Simulation summary

cubic ScCo₂Sn [Fm3̄m, #225] / DFT-HSE06 / calculated energy gap 0.00 eV
monoclinic SbSe₂ [C2/m, #12], +3% biaxial strain parallel to (001), zero out-of-plane strain / TASK / calculated energy gap 1.57 eV
monoclinic PdAuCu₃ [C2/c, #15] / AM05 / calculated energy gap 0.00 eV
HgBr2 [Cmc21], at 3 GPa / optB88-vdW / calculated energy gap 1.71 eV [measured: HgBr2 (Cmc21) at ambient pressure: band gap 3.3 eV]
cubic NaBa₄Ta₃O₁₂ [Im3̄m, #229], +1.5% [110]/[001] shear strain / DFT-PBEsol / calculated energy gap 3.00 eV
Mo2Ir3Zn [P4/mmm] / DFT-r2SCAN / calculated energy gap 0.00 eV
CaNaAuGeS4 [C2], -4.5% biaxial strain in the (010) plane / mBEEF / calculated energy gap 1.99 eV
rhombohedral Ta₂Fe₃Co [R3̄m, #166], up-up-down magnetic order / DFT-PBEsol / calculated energy gap 0.00 eV
rhombohedral RuGaCl₆ [R3̄, #148] / DFT-HSE06 / calculated energy gap 1.64 eV
tetragonal Cs₃OsS₄ [I4/mmm, #139] / DFT-PBEsol / calculated energy gap 0.00 eV
Pb2CGe [R3m], -1.5% uniaxial strain along [0001] / DFT-PBEsol / calculated energy gap 0.00 eV
trigonal Mo₂W₂S₇Te [P3m1, #156] / revTPSS / calculated energy gap 0.31 eV
trigonal TlNO₂ [P3₁21, #152], +1.2% (0001) biaxial strain / SG4 / calculated energy gap 1.48 eV
monoclinic BaScAgSe₃ [P2₁/m, #11], -0.8% (001) biaxial strain / DFT-HSE06 / calculated energy gap 1.47 eV
ScRh3B [Pm-3m] / vdW-DF-cx / calculated energy gap 0.00 eV
orthorhombic Ba₂Ru₂AsPF₂ [Imma, #74], +4.5% [100]/[001] shear strain / sX-LDA / calculated energy gap 0.00 eV